[r²SCAN+rVV10] HMnO2 [Pna21, #33]: mean atomic volume = 8.1 Å³ per atom [measured: HMnO2 (Pnma): volume 8.72 Å³/atom (diffraction)]
[DFT-r2SCAN] AgTe3 [C2]: mean atomic volume = 36.9 Å³ per atom [measured: AgTe3 (R3m): volume 28.44 Å³/atom (diffraction)]
[DFT-r2SCAN] CoNi3 [Pnma, #62]: mean atomic volume = 10.6 Å³ per atom
[DFT-r2SCAN] CsNpO4 [P4/nmm]: mean atomic volume = 17.9 Å³ per atom
[r²SCAN0] Cl2CsK [Fm-3m, #225]: mean atomic volume = 31.7 Å³ per atom
[DFT-r2SCAN] MoO4Sn [P2/c, #13], non-spin-polarized: mean atomic volume = 15.5 Å³ per atom
[DFT-r2SCAN] Cd2Mg3Rh2Zr5 [F-43m, #216]: mean atomic volume = 21.2 Å³ per atom
[DFT-PBE] AlCoFeRh [F-43m, #216]: mean atomic volume = 12.7 Å³ per atom
[DFT-r2SCAN] Gd4Ni4Si7 [Cmcm, #63]: mean atomic volume = 16.8 Å³ per atom
[DFT-r2SCAN] Li5N2 [I41/amd, #141]: mean atomic volume = 11.1 Å³ per atom
[r²SCANh] Ba2Sr2Bi2O9 [P-3m1]: mean atomic volume = 16.3 Å³ per atom
[r²SCAN+U] AgF6U [P42/mcm, #132]: mean atomic volume = 16.0 Å³ per atom
[DFT-r2SCAN] Pb2(SO4)F2 [C2/c]: mean atomic volume = 14.5 Å³ per atom [measured: volume 14.53 Å³/atom (diffraction)]
[DFT-r2SCAN] scheelite-type O4RbTc: mean atomic volume = 18.7 Å³ per atom [measured: volume 18.70 Å³/atom (diffraction)]
[r²SCAN+rVV10] AlClF4In2 [P4/mmm, #123]: mean atomic volume = 16.8 Å³ per atom
[DFT-PBE] Ni4P2Ta [P42/mnm, #136]: mean atomic volume = 11.8 Å³ per atom
[r²SCAN+U] Fe4O12Sr3Tl [Amm2, #38]: mean atomic volume = 12.2 Å³ per atom
[DFT-r2SCAN] BBeF5 [P212121, #19]: mean atomic volume = 13.5 Å³ per atom
[DFT-r2SCAN] MoOs5Si4 [P4mm, #99]: mean atomic volume = 13.1 Å³ per atom
[HSE06+D3] CuHgISe [Pmma, #51]: mean atomic volume = 27.2 Å³ per atom
[DFT-HSE06] BaCuScTe3 [Cmcm, #63]: mean atomic volume = 29.5 Å³ per atom
[DFT-r2SCAN] Cd2EuPt [Cmcm, #63]: mean atomic volume = 23.0 Å³ per atom
[DFT-r2SCAN] LiSc3Al3Si2 [P-62m]: mean atomic volume = 17.1 Å³ per atom
[rev-vdW-DF2] SnP2Se2S4 [P1]: mean atomic volume = 23.8 Å³ per atom